orthorhombic Al2B2N3Sb (space group Amm2, #38) by MACE-MPA-0 (machine-learned potential) (remark: doubtful: it relaxed to a cell whose proportions differ from the given one's by over 8%) -> G_VRH 26.65 GPa, E_Hill 71.65 GPa, Hill-averaged Poisson ratio 0.344, isotropic aggregate VP 5.817 km/s, vt (polycrystal) 2.834 km/s, Debye characteristic temperature from elastic data 384.6 K
monoclinic NbS4W (space group Cm, #8) by GFN1-xTB (tight binding) -> volume 16 Å^3/atom
monoclinic AlAs3Ga5P3 (space group Pm, #6), under biaxial strain of +3.6% in the (010) plane by DFT-PBE -> distance from arsenic to the furthest atom in its first coordination sphere 2.563 Å, perpendicular strain ε⊥ along the (010) normal -1.505 %
Ni2AsBr (space group P-4m2) by DFT-PBEsol (remark: without LO-TO splitting) -> top zone-centre optical mode 326 1/cm
monoclinic ordered Ge0.5Si0.5O2 (space group P2/c, #13), +2% (001) biaxial strain, out-of-plane dimension fixed by DFT-PBE -> average nearest-neighbor distance 1.816 Å, shortest bond length from Ge to its first coordination sphere 1.885 Å, distance from germanium to the furthest atom in its first coordination sphere 2.024 Å
ZnAl2SnO6 (space group P-3m1), +1% biaxial strain in the (0001) plane by PBE+D3(BJ) -> perpendicular strain ε⊥ along the (0001) normal -1.835 %
orthorhombic GePtRuSi (space group Pmc21, #26) by MACE-MPA-0 (machine-learned potential) -> volume 15 Å^3/atom
monoclinic ordered Zr0.5Ti0.5H (space group Pm, #6), under biaxial strain of +1.5% in the (001) plane by PET-MAD-S 1.6 (machine-learned potential) -> volume 12 Å^3/atom
CrSBr (space group Pmmn) by DFT-PBE (remark: doubtful) -> CBM effective mass 0.55 m0
LiHg5O3F5 (space group R3m), on the lattice of LiCd5O3F5 by DFT-PBEsol -> average nearest-neighbor distance 2.100 Å, avg. 1NN shell distance (Hg site) 2.328 Å
hexagonal CdS (space group P63mc, #186) by MACE-MPA-0 (machine-learned potential) -> volume 26 Å^3/atom [measured: CdS (F-43m): volume = 24.81 Å³/atom (diffraction)]
InGa3S4 (space group P3m1) by DFT-HSE06 -> computed lowest direct bandgap 2.112 eV